HSE run on tetragonal AgZn2InPo4 (I-42m, #121) finished: calculated energy band gap = 0.08 eV
HSE run on monoclinic Sr2P2Se6 (P2_1/c, #14) finished: calculated energy band gap = 3.18 eV
HSE run on orthorhombic ThSe2 (thorium selenide) (Pnma, #62) finished: calculated energy band gap = 1.23 eV
HSE run on Ga8GeO14 (Pmc21) finished: calculated energy band gap = 3.39 eV
r²SCAN run on hexagonal LuCu4Be intermetallic (P-6m2, #187) finished: calculated energy band gap = 0.00 eV
r²SCAN run on trigonal SnSiO4 (P3_121, #152) finished: calculated energy band gap = 3.68 eV
HSE run on OsSbSe (P21/c) finished: calculated energy band gap = 1.81 eV
HSE run on tetragonal HfTe4 (hafnium telluride) (P4/mcc, #124) finished: calculated energy band gap = 0.00 eV
HSE06+D3 run on low-temperature GeS2 (Fdd2, #43) finished: calculated energy band gap = 3.56 eV; vs observed: GeS2 (phase not stated): band gap 3.4 eV
r2SCAN+rVV10 run on monoclinic In3AlN4 (indium aluminum nitride) (Cm, #8) finished: calculated energy band gap = 0.72 eV
r²SCAN run on monoclinic Sr2FeAl3O8 (strontium iron aluminum oxide) (P2_1, #4) finished: calculated energy band gap = 2.80 eV
HSE run on rhombohedral InGeTe3 (R-3, #148) finished: calculated energy band gap = 0.96 eV
HSE run on dehydroxylated pyrophyllite (Al2Si4O11) finished: calculated energy band gap = 6.13 eV
r²SCAN run on tetragonal In2GeSe (I-42d, #122) finished: calculated energy band gap = 0.17 eV
HSE run on trigonal Ge3TeSe2 (P3m1, #156) finished: calculated energy band gap = 0.70 eV
r²SCAN run on Ni3Sn-type La3Al (P6_3/mmc, #194) finished: calculated energy band gap = 0.00 eV; vs observed: band gap 0 eV (a metal, no gap)
HSE run on hexagonal TlSb (thallium antimonide) (P6_3mc, #186) finished: calculated energy band gap = 0.00 eV
HSE run on rhombohedral Cs2Re2S5 (cesium rhenium sulfide) (R-3c, #167) finished: calculated energy band gap = 1.79 eV
HSE run on monoclinic Al5Sb3Te3 (Cm, #8) finished: calculated energy band gap = 1.72 eV
r2SCAN+rVV10 run on NaSrAs (P-62m) finished: calculated energy band gap = 1.47 eV
HSE run on Ba2TeF2 (I4/mmm) finished: calculated energy band gap = 3.17 eV
HSE06+D3 run on 15R-ZnS finished: calculated energy band gap = 3.51 eV; vs observed: ZnS (zincblende, F-43m): band gap 3.85 eV (19 K, measured value quoted from literature)
HSE run on inverse spinel MgGa2O4 (P4_122, #91) finished: calculated energy band gap = 4.76 eV
G0W0 with spin-orbit coupling run on BaBi2O(BO3)2 (P63/m) finished: calculated energy band gap = 4.57 eV